We ran SevenNet-l3i5 (machine-learned potential) on PtPdSi (Pm, no. 6) (remark: without LO-TO splitting) and found that its ω$_{max}$(Γ) is 386 1/cm.
When Ba$_{2}$NbSnO$_{6}$ (P4/mmm, no. 123) is calculated with DFT (r2SCAN), the formation energy per atom is -2.78 eV per atom.
In experiments on Li2SrTa2O7 (Cmcm), the optical gap is 3.9 eV (roughly, at an unstated temperature, by diffuse reflectance, on a powder). We ran DFT (PBE) on Li$_{2}$SrTa$_{2}$O$_{7}$ (I4/mmm, no. 139) (+3% uniaxial strain along [001]) and found that its theoretical E$_{g}$^dir is 2.661 eV.
When CaLaCrO$_{4}$ (Cmcm, no. 63) is calculated with PBE+U, the formation energy per atom is -3.18 eV per atom.